First-principles data

Within r2SCAN, hcp Au [P63/mmc] is found to have a computed VBM–CBM gap of 0.00 eV. Experiment gives Au (Fm-3m) a band gap of 0 eV (a metal, no gap).

Ni4U3P4 [#71] was studied in r2SCAN, where its ΔH_f equals -0.95 eV/atom.